DFT results

RaSr₂Cd₆As₆ (P-31m, No. 162) | MS0 | volume 26.8 Å³/atom
Mg₂SnS₄ (I-42m, No. 121), (100) biaxial strain, ε = +1.2% | DFT (PBEsol) | volume 25.1 Å³/atom
Cu₂CdIn₂Se₅ (Cm, No. 8), (001) biaxial strain, ε = -0.8% | DFT (PBEsol) | energy relative to the unstrained cell 0.661 meV/atom | mean in-plane stress, positive in tension -0.535 GPa
Ti3Ir2NiZn2Si (Amm2) | SevenNet-l3i5 (machine-learned potential) (remark: without LO-TO splitting) | highest zone-center phonon 358 cm-1
KLuO₂ (P6₃/mmc, No. 194), under 10 GPa | HSE06+BSE (remark: doubtful) | binding energy of the lowest direct exciton 0.947 eV | energy of the lowest bright exciton 5.114 eV | refractive index at 589 nm with excitons 1.939
Ta₂MoS₅Se (Cm, No. 8) | r²SCAN+D3(BJ)-ATM+SOC | density of states within about 0.2 eV of the Fermi level 0.576 states/eV per atom
V₂MoO₈ (Cmm2, No. 35), (010) biaxial strain, ε = -1% | DFT (PBEsol) | hole mass (harmonic mean over directions) 1.840 m_e | energy relative to the unstrained cell 1.882 meV/atom | mean in-plane stress, positive in tension -2.045 GPa
La2Co3RuGe4 (P-4m2) | r2SCAN meta-GGA | elastic constant C13 77.45 GPa | elastic constant C33 151.8 GPa | elastic constant C44 70.00 GPa | largest spin moment on one atom 0.952 μB | Poisson's ratio (Hill average) 0.260 | longitudinal speed of sound in a polycrystal 5.014 km/s
Au₄AgGa (Cmmm, No. 65) | r²SCAN+rVV10 | volume 16.9 Å³/atom
Cu₂Ni (P-3m1, No. 164) | PET-OMat-S (machine-learned potential) | volume 11.3 Å³/atom
KBe₄As₂P (C2/m, No. 12) | HSE06 hybrid DFT | mean distance from the K site to its 18 nearest neighbours 3.576 Å
ZnTe (P6₄22, No. 181) | GW (G₀W₀@HSE06) | computed band gap 1.52 eV [measured: ZnTe (F-43m): band gap = 2.3 eV (bulk)]
Pb2H3Cl (P-3m1), on the lattice of Pb2H3Br | DFT (PBEsol) | computed band gap 0.00 eV
CrPd₂ (P2₁/m, No. 11), (001) biaxial strain, ε = -1.2% | PET-OMat-S (machine-learned potential) | volume 14.8 Å³/atom
rhombohedral LaAlO₃ | DFT (PBEsol) (remark: without LO-TO splitting) | highest zone-center phonon 755 cm-1
Nb₂GaC (R-3m, No. 166) | DFT-LDA | density of states within about 0.2 eV of the Fermi level 0.448 states/eV per atom | mean Fermi velocity 4.766 10⁵ m/s
WCoRu₃ (Cm, No. 8), under uniaxial strain of +1% in the [001] direction | r2SCAN meta-GGA | longest distance from W to its first shell of neighbours 2.729 Å | mean transverse strain -0.334 %
Pd₅Cu (Cmmm, No. 65) | r2SCAN meta-GGA | lattice constant a 3.866 Å | lattice constant b 11.64 Å | lattice constant c 3.854 Å | density 11.41 g/cm³ | mean distance to the nearest neighbour 2.705 Å
B2 LaSb | r2SCAN meta-GGA | volume 31.3 Å³/atom [measured: LaSb (Fm-3m): volume = 34.17 Å³/atom (diffraction)]
CaPt₂AlSn (P4/nmm, No. 129), under uniaxial strain of -2% in the [110] direction | CHGNet 0.3.0 (machine-learned potential) | volume 20.6 Å³/atom
MnAuZn₆ (P4/mmm, No. 123), ferromagnetically ordered | vdW-DF-cx | magnetic moment 0.36 μB/atom
Rh₂CoPb (I4/mmm, No. 139), strained +4.5% in shear between [001] and [100] | PBEsol+DMFT | largest lasting moment of a d shell in the paramagnet 1.848 μB | largest instantaneous moment of a d shell 1.983 μB
tetragonal SrCuO₂ | optB88-vdW | elastic Debye temperature 482.7 K
V5Se2 (I4/mmm) | HSE06+D3(BJ) | formation energy -0.47 eV/atom
HfTi3Sn2 (P-3m1), P-3m1 order with 43% unlike pairs | DFT-LDA (remark: doubtful: it includes the strain energy of another functional's geometry) | energy relative to the P-6m2 order -5.886 meV/atom
KPH (P1) | DFT (PBEsol) | elastic Debye temperature 191.1 K
Ga2Al5P4As3 (R3m), +1% biaxial strain in the (10-10) plane | r2SCAN meta-GGA | volume 21.7 Å³/atom
PbSb₂O₆ (P-31m, No. 162), (0001) biaxial strain, ε = -3% | r2SCAN meta-GGA | electron effective mass 0.38 m_e
SnMoSe₃Te (Pm, No. 6) | DFT-LDA | volume 23.6 Å³/atom
BaBi2O4 (Cmcm) | DFT (PBEsol) | volume 17.1 Å³/atom
Sc₂GeSe₄ (P1, No. 1), P1 ordering, 61% unlike pairs | DFT (PBEsol) | electron effective mass 0.74 m_e
Co₄Pd₃Ni (Immm, No. 71) | SevenNet-l3i5 (machine-learned potential) | bulk modulus 189 GPa